fergusonite lanthanum niobate, -2% biaxial strain parallel to (010) | HSE06 | calculated minimum direct band gap: 5.488 eV [observed: unstrained LaNbO4 (monoclinic fergusonite, C2/c): band gap = 4.35 eV (powder, UV-vis diffuse reflectance)]
AuCsTe2Zn [Cmme] | r²SCANh | calculated minimum direct band gap: 2.758 eV
Br6LuRb3 [R-3] | DSH | calculated minimum direct band gap: 7.606 eV
Au2GeSSe2 [Cmc21] | HISS | calculated minimum direct band gap: 2.434 eV | reciprocal of the direction-averaged inverse hole effective mass: 0.750 m0
Al2Ga2N3P [Cmm2] | r2SCAN | calculated minimum direct band gap: 0.463 eV
AgMg2GaO4 [I-42m], +3.38% shear strain between [001] and [100] | HSE06 | calculated minimum direct band gap: 2.916 eV | E(ε) − E(0): 2.699 meV/atom | σ_shear: 2.024 GPa
BePb3Sn2Te6 [C2/m] | PBEsol (remark: doubtful: the gap is so narrow that the bands may be crossed or inverted) | calculated minimum direct band gap: 0.038 eV
CaCd2Se4Zn [R3m], pressure: 2 GPa | PBEsol | calculated minimum direct band gap: 0.810 eV
Zn5S3SeTe [R3m] | PBEsol | calculated minimum direct band gap: 0.216 eV
Mg3O4Zn [C2/m], -1.6% biaxial strain parallel to (010) | mBJ | calculated minimum direct band gap: 5.727 eV
HfPbPt [F-43m], at the lattice parameters of HfNiPb | AM05 | calculated minimum direct band gap: 1.911 eV
AlB3Ga3N7 [R3m], pressure: 8 GPa | PBEsol | calculated minimum direct band gap: 3.430 eV
AlLa2LuO6 [P21/c], at the lattice parameters of La2LuScO6 | PBE0 | calculated minimum direct band gap: 6.861 eV
MgPb4S5 [R3m] | HSE06 | calculated minimum direct band gap: 1.881 eV | reciprocal of the direction-averaged inverse hole effective mass: 0.949 m0
HgK2P2Rb2 [R-3m] | DD-RSH-CAM | calculated minimum direct band gap: 2.045 eV
copper aluminum telluride [Pm], pressure: 1 GPa | r²SCAN+D3(BJ)-ATM+SOC | calculated minimum direct band gap: 0.948 eV [observed: CuAlTe2 (I-42d) at ambient pressure: band gap = 2.06 eV]
Sr2CdO3 [P-3m1] | HSE06 | calculated minimum direct band gap: 3.803 eV
cubic hafnium(IV) nitride, +1.5% [110] uniaxial strain | HSE06 | calculated minimum direct band gap: 1.923 eV [observed: unstrained Hf3N4 (cubic Th3P4 type, I-43d): band gap = 1.8 eV (nearly direct; spectroscopy combined with theory, soft X-ray spectroscopy)]
CdPb3SSe3 [Cm] | RS-DDH+SOC | calculated minimum direct band gap: 0.790 eV
bismuth oxyselenide [I4/mmm], [001]–[110] shear strain: +1.5% | PBE0 | calculated minimum direct band gap: 2.847 eV | E(ε) − E(0): 0.147 meV/atom | σ_shear: 0.173 GPa
In2O3 [Pnnm] | PBEsol+D3 | calculated minimum direct band gap: 0.536 eV [observed: In2O3 (cubic bixbyite, Ia-3): optical gap = 3.75 eV]
silicon phosphide [C2/m] | HSE06 | calculated minimum direct band gap: 1.697 eV [observed: SiP (Cmc21): band gap = 1.71 eV]
SSe2Y2 [C2/m], at the lattice parameters of Sc2SSe2 | HSE06 | calculated minimum direct band gap: 1.984 eV
AuRbSeTe2 [C2/c] | HSE06 | calculated minimum direct band gap: 1.353 eV
AsO5Ta [P4/nmm] | r²SCAN+rVV10 | calculated minimum direct band gap: 4.721 eV
Mg2Zn3S5 [I-4m2] | PBEsol | calculated minimum direct band gap: 2.435 eV
GeSi [R-3m], -0.75% biaxial strain parallel to (0001) | B1WC | calculated minimum direct band gap: 1.380 eV
CdS2Zn [Pmn21], at the lattice parameters of CdZnSe2 | HSE03 | calculated minimum direct band gap: 1.929 eV
Ga3InN4 [R3m] | PBEsol0 | calculated minimum direct band gap: 2.499 eV [observed: Ga3InN4 (alloy, P63mc): band gap = 2.55 eV (film, 105 nm, 295 K, optical transmission)]
Sr2IrH5 [I4mm], +3.6% uniaxial strain along [001], other dimensions held | HSE06 | calculated minimum direct band gap: 1.307 eV | E(ε) − E(0): 5.202 meV/atom | axial stress under uniaxial loading (tensile positive): 3.266 GPa
BeMg3Se4 [I-42m] | HSE06 | calculated minimum direct band gap: 3.736 eV
Ca2SSe2Zn [Cmc21] | PBEsol | calculated minimum direct band gap: 2.282 eV